{"formula": "Sn₃Ge₅ (tin germanide)", "sg": "No. 215", "xc": "r2SCAN", "ΔE_f [eV per atom]": 0.05}
{"formula": "CdMgZnSSe₂", "sg": "No. 9", "case": "+1.5% uniaxial strain along [010]", "xc": "LDA+U", "calculated E_gap [eV]": 1.44}
{"formula": "Mo4W5", "sg": "P-3m1", "case": "+4.5% shear strain between [1-100] and [0001]", "xc": "r2SCAN", "mean nearest-neighbor separation [angstrom]": 2.719, "shortest bond length from Mo to its first coordination sphere [angstrom]": 2.718, "longest Mo–X distance (X = first-shell neighbor) [angstrom]": 2.779}
{"formula": "Ca-Bi compound Ca₂Bi₃", "sg": "No. 71", "xc": "r2SCAN", "Debye temperature derived from elastic moduli [K]": 151.1}
{"formula": "BeAg₂GeS₄", "sg": "No. 82", "xc": "PBEsol", "bulk modulus B_0 [GPa]": 76}
{"formula": "PbSnSSe", "sg": "No. 12", "xc": "LDA", "atomic volume [Å³ per atom]": 25.0}
{"formula": "ZnCdI₄ (zinc cadmium iodide)", "sg": "No. 17", "xc": "PET-MAD-S 1.6 (machine-learned potential)", "ΔE_f [eV per atom]": -0.87}
{"formula": "FeCo₂AlC (iron cobalt aluminum carbide)", "sg": "No. 123", "xc": "PBEsol", "atomic volume [Å³ per atom]": 10.0}
{"formula": "MgTe (magnesium telluride)", "sg": "No. 136", "case": "at 0.5 GPa", "xc": "r2SCAN", "atomic volume [Å³ per atom]": 34.7, "expt.": "MgTe (P63mc) at ambient pressure: volume = 32.42 Å³/atom (diffraction)"}
{"formula": "Cd3Zn2Se4Te", "sg": "Cm", "xc": "r2SCAN", "mass density [g cm⁻³]": 5.525, "mean nearest-neighbor separation [angstrom]": 2.542, "unit-cell parameter a [angstrom]": 22.05, "b-axis lattice constant [angstrom]": 4.258, "length of lattice vector c [angstrom]": 6.066, "β (conventional cell) [deg]": 105.8}
{"formula": "MgMnC2O6", "sg": "R-3", "case": "-1% biaxial strain in the (10-10) plane", "xc": "PBEsol", "remark": "without LO-TO splitting", "highest-frequency Γ mode without LO–TO splitting [cm^-1]": 1431}
{"formula": "Ba₂SH₂", "sg": "No. 164", "case": "at 6 GPa", "xc": "HSE06", "calculated direct gap E_g,dir [eV]": 3.088}
{"formula": "K₂AuBr₂Cl₂", "sg": "No. 65", "case": "-0.5% biaxial strain in the (001) plane", "xc": "r2SCAN", "electronic density of states near the Fermi level (within about 0.2 eV) [states/eV per atom]": 0.453, "E(ε) − E(0) [meV per atom]": 0.122, "mean biaxial stress (tension positive) [GPa]": -0.173}
{"formula": "theta-Al₂Cu", "sg": "No. 140", "xc": "AM05", "ΔE_f [eV per atom]": -0.16, "expt.": "formation enthalpy = -9.75 kcal/mol (298 K)"}
{"formula": "SrMgS₂O₈", "sg": "No. 148", "case": "-1.5% biaxial strain in the (0001) plane", "xc": "LDA", "calculated E_gap [eV]": 6.11}
{"formula": "TaZrCrRu", "sg": "P4mm", "xc": "PBEsol", "electronic density of states near the Fermi level (within about 0.2 eV) [states/eV per atom]": 0.713, "average Fermi velocity [10⁵ m/s]": 3.929, "spin polarization P close to the Fermi level [%]": -8.49, "Hill shear modulus [GPa]": 86.82, "modulus of elasticity (Hill average) [GPa]": 228.7, "elastic stiffness constant C11 [GPa]": 367.8}
{"formula": "Rb2ScCl5", "sg": "P4/mmm", "xc": "LDA", "remark": "doubtful: it includes the strain energy of another functional's geometry", "ΔE_f [eV per atom]": -2.26}
{"formula": "C40 TaSi2", "sg": "P6422", "xc": "WC", "atomic volume [Å³ per atom]": 14.4, "expt.": "volume = 14.47 Å³/atom (diffraction)"}
{"formula": "Cd₇S₄Te₃", "sg": "No. 44", "xc": "r2SCAN", "effective mass of electrons [m₀]": 0.12}
{"formula": "Hf-Pt compound HfPt₃", "sg": "No. 221", "case": "on the lattice of VPt3", "xc": "BEEF-vdW", "remark": "without LO-TO splitting", "highest-frequency Γ mode without LO–TO splitting [cm^-1]": 194}
{"formula": "AlB₂N₃", "sg": "No. 8", "xc": "r2SCAN+rVV10", "unit-cell parameter a [angstrom]": 5.728, "b-axis lattice constant [angstrom]": 2.629, "length of lattice vector c [angstrom]": 7.000, "mass density [g cm⁻³]": 2.923, "mean nearest-neighbor separation [angstrom]": 1.535, "β (conventional cell) [deg]": 102.4}
{"formula": "Ga₄Al₃N₄As₃", "sg": "No. 160", "xc": "PBEsol", "electronic density of states near the Fermi level (within about 0.4 eV) [states/eV per atom]": 0.144}
{"formula": "Y-Au compound YAu₂", "sg": "No. 139", "xc": "LDA", "elastic stiffness constant C13 [GPa]": 96.84, "elastic stiffness constant C33 [GPa]": 244.4, "elastic stiffness constant C44 [GPa]": 42.84, "polycrystalline Poisson's ratio ν (Hill average)": 0.340, "speed of sound (longitudinal, polycrystalline) [km/s]": 3.723, "shear sound speed (polycrystalline) [km/s]": 1.835}
{"formula": "BaCuO₂ (barium cuprate)", "sg": "No. 65", "xc": "LDA", "electronic density of states near the Fermi level (within about 0.4 eV) [states/eV per atom]": 0.378}
{"formula": "YCu₂Si₂ (yttrium copper silicide)", "sg": "No. 139", "xc": "r2SCAN+rVV10", "electronic density of states near the Fermi level (within about 0.2 eV) [states/eV per atom]": 0.222}
{"formula": "YTiAg4", "sg": "Cmmm", "case": "on the lattice of YScAg4", "xc": "HSE06", "calculated E_gap [eV]": 0.00}
{"formula": "Ag-La compound AgLa", "sg": "No. 221", "xc": "HSE03", "calculated E_gap [eV]": 0.00, "expt.": "band gap = 0 eV (a metal, no gap)"}
{"formula": "ilmenite zinc tin trioxide", "xc": "HSE06+BSE", "refractive index at λ = 589 nm from the Bethe–Salpeter equation": 2.074}
{"formula": "2H-elemental silver", "xc": "r2SCAN", "electronic density of states near the Fermi level (within about 0.4 eV) [states/eV per atom]": 0.272, "highest zone-center phonon frequency of the computed cell [cm^-1]": 164.2}
{"formula": "Ba2Y2Zn3Ag5", "sg": "P1", "xc": "PBEsol", "atomic volume [Å³ per atom]": 23.5}
{"formula": "CuBiS₂ (copper bismuth sulfide)", "sg": "No. 166", "xc": "SCAN+rVV10", "atomic volume [Å³ per atom]": 26.7, "expt.": "CuBiS2 (Pnma): volume = 21.81 Å³/atom (diffraction)"}
{"formula": "TiZrC", "sg": "P3m1", "xc": "LDA", "atomic volume [Å³ per atom]": 14.5}